First-principles data

1. monoclinic Mo₁₆V₁₆O₈₇Te (Cm): r²SCAN+rVV10 formation enthalpy -2.17 eV per atom
2. hexagonal CsC₈ (cesium carbide) (P6/mmm): r²SCAN crystal density 2.96 g cm⁻³, decomposition energy (negative if stable) -20 meV/atom, cohesive energy 6.92 eV per atom, density of states at the Fermi level 0.21 per eV per atom
3. cubic intermetallic Hf₄Pt₄InSn₃ (P4̄3m): r²SCAN crystal density 12.76 g cm⁻³, decomposition energy (negative if stable) 12 meV/atom, cohesive energy 6.06 eV per atom, density of states at the Fermi level 0.52 per eV per atom
4. monoclinic Y₂I₂Cl (C2/m): optB86b-vdW cell volume per atom 33.5 Å³/atom
5. cubic PtGaGe (platinum gallium germanide) (F4̄3m): r²SCAN K_0 133 GPa
6. hexagonal LuYO₃ (lutetium yttrium oxide) (P6₃/mmc): HSE calculated smallest valence-to-conduction band separation at the same k-point 4.81 eV, calculated band gap with SOC 4.80 eV
7. trigonal Y₆In₂HfN₉ (yttrium indium hafnium nitride) (P3̄1m): r²SCAN net spin moment 0.00 μ_B/atom
8. orthorhombic KMoO₃ (potassium molybdenum oxide) (Cmmm), (121) face: r²SCAN surface energy γ 0.36 J/m²
9. tetragonal ZnSnAs₂ (zinc tin arsenide) (P4̄m2): r²SCAN+rVV10 crystal density 5.56 g cm⁻³, decomposition energy (negative if stable) -95 meV/atom, cohesive energy 3.06 eV per atom [lab value: ZnSnAs2 (I-42d): density = 5.53 g/cm³ (298 K, pycnometry)]
10. monoclinic Pa₃CsO₂N₄ (C2/m): r²SCAN+rVV10 cell volume per atom 17.8 Å³/atom
11. L10 AlMn: r²SCAN √⟨v_F²⟩ 5.04 10⁵ m/s, Drude plasma frequency for E ∥ a 3.32 eV, plasma frequency along the b axis 3.32 eV, plasma frequency along the c axis 5.44 eV
12. trigonal Er₂O₂CN₂ (P3̄m1): G0W0 with the Bethe-Salpeter equation (from r²SCAN) (remark: 4f levels left out) calculated E_g^opt (G0W0+BSE) 5.26 eV, lowest G₀W₀-BSE excitation energy at Q = 0 5.27 eV, calculated electron–hole binding energy counted in the optical gap E_opt 0.75 eV
13. tetragonal intermetallic V₂FePd₃ (P4/mmm): r²SCAN net spin moment 0.00 μ_B/atom
14. trigonal SnZr₁₈As₉Te₁₇ (P3m1): r²SCAN crystal density 6.21 g cm⁻³, decomposition energy (negative if stable) 38 meV/atom, cohesive energy 4.91 eV per atom, density of states at the Fermi level 0.39 per eV per atom
15. tetragonal La₅SiTe₄ (I4/m): r²SCAN+rVV10 formation enthalpy -1.69 eV per atom
16. cubic PdSe₂ (palladium selenide) (Pa3̄), (100) face: r²SCAN electron work function 4.99 eV [lab value: PdSe2 (puckered pentagonal layered, Pbca): work function = 4.88 eV (film, 20 layers, Kelvin probe force microscopy)]